## Fe3CoGa in Cm
r2SCAN+rVV10 results
largest site-resolved magnetic moment: 2.90 Bohr magnetons
magnetization: 1.87 T
absolute spin polarisation at the Fermi level: 26 %
energy by which FM order is favored over the best competing order: 57 meV per magnetic atom

## AuGeTe in P-3m1
r2SCAN+rVV10 results
cell volume per atom: 24.6 Å^3/atom

## LiCaNi2As2 in P-3m1
r2SCAN results
equilibrium crystal shape (ECS) elongation: 1
flatness of the equilibrium crystal shape: 1.14
proportion of the equilibrium particle surface occupied by the dominant facet type: 50 %
average surface energy γ_avg of the Wulff particle: 0.882 J m⁻²
nanoparticle formation energy (size 5 nm): -0.644 eV/atom
Wadell sphericity of the Wulff polyhedron: 0.91

## Ca2SiS4 in Pnma
r2SCAN results
energy of the next band above the CBM at the same k-point, relative to the CBM: 0.04 eV
minimum VB1–VB2 splitting over states near the VBM: 0.00 eV
hole effective mass in the lightest direction: 1.02 m_e
hole effective mass in the heaviest direction: 23.9 m_e
energy separation between the VBM and the opposite-spin valence band edge: 0.00 eV
VB1–VB2 splitting at the VBM: 0.03 eV

## brucite magnesium dihydroxide in P-3m1
HSE06+D3 results
enthalpy of formation: -1.85 eV/atom
experiment: formation enthalpy -923.8 kJ/mol (298 K)

## double perovskite lanthanum magnesium titanate, start: r²SCAN
GW (G0W0@r2SCAN) results
calculated band gap: 5.63 eV

## Pr2Hf2O7 in Fd-3m
HSE06 results
remark: 4f levels left out
calculated minimum direct energy gap: 5.67 eV

## HfPtSi in F-43m
r2SCAN results
cell volume per atom: 18.6 Å^3/atom
experiment: HfPtSi (Pnma): volume 15.91 Å³/atom (diffraction)

## ZrTi3(21-30) slab in P63/mmc
r2SCAN results
specific surface energy: 2.00 J m⁻²

## Sr2ZnAl3 in Cm
r2SCAN results
bulk modulus B0: 45 GPa

## NaLaP2S6 in P-31c
r2SCAN results
net magnetic moment μ: 0.00 μB/atom

## DyCoO3 in Pnma
r2SCAN results
remark: 4f moments left out
net magnetic moment μ: 0.00 μB/atom